DFT results

- tetragonal FeLi₂Te₂ (space group P4̄m2), FM: DFT (PBEsol) calculated electronic band gap 0.00 eV
- triclinic TiMgS₃ (space group P1): hybrid DFT (HSE06) calculated electronic band gap 0.93 eV
- LiNbO3-type MgSiO₃: DFT (PBEsol) calculated electronic band gap 5.02 eV [expt.: MgSiO3 (enstatite, Pbca): band gap = 8.8 eV (300 K, normal-incidence specular reflectance)]
- monoclinic Al₂Ga₂PAs₃ (space group Cm), uniaxial strain ε = +2% along [100]: HSE06@PBE calculated electronic band gap 1.79 eV
- monoclinic Ge₈Si₇C (space group Cm), uniaxial strain ε = -0.8% along [001]: DFT-LDA calculated electronic band gap 0.00 eV
- TaHfSSe₃, two-dimensional crystal, biaxially strained in plane by +1.6%: AM05 calculated electronic band gap 0.00 eV
- tetragonal Ga₂S₂Te (space group I4₁md), -1.2% (001) biaxial strain: DFT (PBEsol) calculated electronic band gap 1.92 eV
- orthorhombic S (space group Pbam), uniaxial strain ε = -1% along [001]: DFT-LDA calculated electronic band gap 0.00 eV [expt.: unstrained S (Fddd): band gap = 2.5 eV]
- tetragonal La₂MgO₄ (space group I4/mmm): DFT (PBEsol) calculated electronic band gap 2.37 eV
- GaS, sheet: DFT (PBE) calculated electronic band gap 2.35 eV
- Ge2Si3 (space group R3m): DFT (PBEsol) calculated electronic band gap 0.32 eV
- NaCl: HSE06@PBE calculated electronic band gap 6.28 eV [expt.: band gap = 9.1 eV]
- fluorite-type BaCl₂, uniaxial strain ε = +0.75% along [001]: GW (G₀W₀@PBE) calculated electronic band gap 7.65 eV
- orthorhombic InBa₂SbSe₅ (space group Cmc2₁), +1.5% (001) biaxial strain: HSE06@PBE calculated electronic band gap 1.26 eV [expt.: unstrained InBa2SbSe5 (Cmc21): band gap = 1.92 eV (powder)]
- tetragonal Pb₂CGe (space group P4̄m2), [001], [100] shear strain component = +2.25%: DFT-LDA calculated electronic band gap 0.00 eV
- RuAsS (space group P21/c), on the lattice of FeAsS: revPBE calculated electronic band gap 1.11 eV [expt.: unstrained RuAsS (arsenopyrite type, P21/c): optical gap = 1.2 eV (298 K, approximate, diffuse reflectance)]
- orthorhombic GaLiSe₂ (space group Ima2): PBEsol+D3(BJ) calculated electronic band gap 0.23 eV [expt.: GaLiSe2 (Pna21): band gap = 3.65 eV (single crystal, 298 K)]
- orthorhombic Ga₄NAs₃ (space group Cmmm), at a pressure of 12 GPa: DFT-LDA calculated electronic band gap 0.00 eV
- M'-TaYO₄ (space group P2/c), at a pressure of 5 GPa: DFT (PBE) calculated electronic band gap 4.01 eV [expt.: TaYO4 (P2/c): optical gap = 5.1 eV (at an unstated temperature, from absorption and luminescence, on a powder)]
- trigonal MoSSe (space group P3̄m1): GW (G₀W₀@PBE) calculated electronic band gap 0.88 eV [expt.: MoSSe (Janus 1H monolayer, P3m1): optical gap = 1.75 eV (monolayer, 77 K, photoluminescence)]
- orthorhombic Sn₈PdPt (space group C222), uniaxial strain ε = +1% along [100]: DFT (PBEsol) calculated electronic band gap 0.00 eV
- monoclinic AlGa₃P₂As₂ (space group Cm), uniaxial strain ε = -0.75% along [001]: HSEsol calculated electronic band gap 1.88 eV
- ZnSe, +2% (001) biaxial strain: RPBE calculated electronic band gap 1.07 eV [expt.: unstrained ZnSe (zincblende, F-43m): band gap = 2.82 eV (direct)]
- trigonal Al₂GaP₃ (space group P3m1): PBE0@PBE calculated electronic band gap 2.93 eV
- tetragonal SiHfCN (space group P4/mmm): RPBE calculated electronic band gap 0.00 eV
- antiperovskite Ca₃SbN, uniaxial strain ε = +1% along [110]: GLLB-SC calculated electronic band gap 1.61 eV
- HfPtSi (space group Pnma), +0.5% biaxial strain in the (001) plane: HSEsol calculated electronic band gap 0.00 eV
- rhombohedral In₂S₃ (space group R3̄m): PBE+D3(BJ) calculated electronic band gap 0.48 eV [expt.: In2S3 (β, I41/amd): band gap = 2.0 eV]
- rutile TiO₂, under biaxial strain of +1% in the (001) plane, other dimensions fixed: hybrid DFT (HSE06) calculated electronic band gap 3.30 eV [expt.: unstrained TiO2 (rutile, P42/mnm): band gap = 3.0 eV (direct)]
- cubic RuSi (space group P2₁3), with the lattice vectors of CoSi: DFT (PBEsol) calculated electronic band gap 0.20 eV
- Mg2SnS4 (space group Pnma), +2.4% uniaxial strain along [010], other dimensions held: DFT-LDA calculated electronic band gap 1.76 eV [expt.: unstrained Mg2SnS4 (orthorhombic, Pnma): band gap = 2.05 eV (approximate)]
- Ba2CdOsO6 (space group Fm-3m), at 3 GPa: HSEsol calculated electronic band gap 0.00 eV